Q: What does OFR2 give for Au2SnBi2 (010) (#11) (8.6 Å thick) (remark: doubtful)?
A: The mean density of states in a window of roughly ±0.2 eV centred on E_F is 0.371 states/eV per atom.

Q: What does rev-vdW-DF2 give for a neutral Se vacancy (VSe) (site 5 of 8) in Hf4ZrSe8Te2 (#156) (45-atom host supercell, chemical potentials taken from the elemental phases) (remark: doubtful: it includes the strain energy of another functional's geometry)?
A: The energy of formation is 3.30 eV.

Task: estimate the DFT-HSE06 result for the (010) surface of CdHg4SSe4 (Imm2) (4.3 Å film).
Answer: electron affinity (EA) 3.97 eV

Task: estimate the DFT-r2SCAN result for a (0001) film of MgFe6Ge4 (about 13 Å thick (on the ordered crystal's own axes)).
Answer: mean density of states in a window of roughly ±0.2 eV centred on E_F 0.474 states/eV per atom, near-E_F spin polarization -1.96 % and maximum spin magnetic moment on a single atom 2.569 μ_B

Task: estimate the v2-sregTM result for Ba2As (100) (#139) (12.3 Å thick).
Answer: WF 2.38 eV

Task: estimate the SevenNet-0+D3(BJ) (machine-learned potential) result for Zn2CdHgTeSe3 (#8).
Answer: speed of sound (shear waves, polycrystal) 1.419 km/s and θ_D from elastic constants 158.8 K

Task: estimate the DFT-r2SCAN result for Mg2Pd2In3 (100) (#12) (9.1 Å thick).
Answer: average nearest-neighbor distance 2.671 Å, slab thickness between the outermost nuclei 7.595 Å and shortest nearest-neighbor distance 2.630 Å

Q: What does HSEsol give for a film, in (100) orientation, of MgZrSb (film thickness ~11 Å, plane indexed on the ordered lattice, Cd replacing the outermost Mg atoms)?
A: The mean density of states in a window of roughly ±0.2 eV centred on E_F is 0.329 states/eV per atom.

Task: estimate the EAM (force field) result for bcc gold.
Answer: atomic volume 17.3 Å³/atom
In the lab, Au (Fm-3m) shows a volume of 16.96 Å³/atom (diffraction).

Task: estimate the DFT-HSE06 result for a neutral Ni vacancy (VNi) in LaPdNiSb2 (#129) (30-atom host supercell, chemical potentials taken from the elemental phases) (remark: doubtful: it includes the strain energy of another functional's geometry).
Answer: energy of formation 0.86 eV

Q: What does DFT-PBEsol give for YRuPbSi (P21/m)?
A: The atomic volume is 20.5 Å³/atom.

Q: What does DFT-HSE06 give for BaTeS3 (001) (#62) (16.5 Å thick)?
A: The average nearest-neighbor distance is 2.532 Å, the slab thickness between the outermost nuclei is 15.39 Å and the shortest nearest-neighbor distance is 2.341 Å.